Ni₉PtFe₂ [P4/mmm, #123] by MACE-MPA-0 (machine-learned potential) → elastic constant C44 128.0 GPa, Poisson's ratio (Voigt–Reuss–Hill average) 0.301, longitudinal sound velocity v_l (polycrystalline) 5.841 km s⁻¹, S-wave velocity of the polycrystalline material 3.116 km s⁻¹, θ_D from the mean sound velocity 458.7 K
WNbS₂Se₂ [P3m1, #156], under biaxial strain of -2.4% in the (0001) plane, other dimensions fixed by PBE+D3(BJ) → DOS near E_F (about ±0.2 eV) 0.456 states/eV per atom, E(ε) − E(0) 18.01 meV/atom, ⟨σ_∥⟩ (tension positive) -6.379 GPa
GaInCu₂S₄ [I4̄, #82] by PBE+D3(BJ) → electron band mass 0.09 m_e
hexagonal MnTe, (0001) in-plane biaxial strain of +2.4% by DFT (LDA) → magnetization M 0.0 μ_B/atom
NaMoCs₂F₆ [Fm3̄m, #225] by DFT-PBE (remark: doubtful) → electron band mass 7.51 m_e
h-BN [P63/mmc] by PBE0 → calculated E_gap 5.6 eV; vs observed: band gap = 5.9 eV (hexagonal, direct)
α-BiI [C2/m, #12] by rev-vdW-DF2 → V/N 40 Å^3/atom; vs observed: volume = 39.31 Å³/atom (diffraction)
GaInTe₂ [R3m, #160] by PBE+D3(BJ) → bulk modulus B 25 GPa
chalcopyrite InCuSe₂ [I4̄2d, #122], under biaxial strain of +1.5% in the (001) plane, other dimensions fixed by DFT (LDA) → calculated E_gap 0.0 eV; vs observed: unstrained InCuSe2 (chalcopyrite, I-42d): band gap = 1.04 eV (300 K)
MoSi2-type Au2Al [I4/mmm], at 8 GPa by SevenNet-0 (machine-learned potential) → softest optical mode frequency at q = 0 (negative if unstable) 61.42 cm^-1
VZrC₂ [R3̄m, #166] by DFT-PBEsol → softest optical mode frequency at q = 0 (negative if unstable) 189.8 cm^-1
NaOH [R3m, #160] by DFT-PBEsol (remark: doubtful) → hole effective mass (harmonic mean over directions) 1.363 m_e
hP12-WB₂, (101̄0) in-plane biaxial strain of -2.4% by DFT-r2SCAN → unit-cell edge length c 13.64 Å, crystallographic density D_x 12.87 g/cc, mean nearest-neighbour distance 1.913 Å, shortest W–neighbor distance in the first coordination shell 2.182 Å, longest W bond length in the first coordination shell 2.356 Å, strain perpendicular to the (101̄0) plane 1.357 %; vs observed: unstrained WB2 (P63/mmc): c = 13.867 Å (powder, 300 K, X-ray diffraction); unstrained WB2 (hexagonal): density = 12.75 g/cm³
PtCo₃Fe₂ [Cmmm, #65], (001) in-plane biaxial strain of -1% by DFT-PBE → V/N 12 Å^3/atom
Ti₂ZrHfN₄ [Pmm2, #25] by MACE-MPA-0 (machine-learned potential) → G_VRH 152.6 GPa, Young's modulus E in the Hill approximation 380.8 GPa
PbFCl-type ZrOS by DFT-r2SCAN → unit cell dimension a 3.601 Å, unit-cell edge length c 6.376 Å, crystallographic density D_x 5.596 g/cc, mean nearest-neighbour distance 2.381 Å, shortest S–neighbor distance in the first coordination shell 2.760 Å, longest S bond length in the first coordination shell 3.029 Å; vs observed: ZrOS (cubic, P213): density = 4.87 g/cm³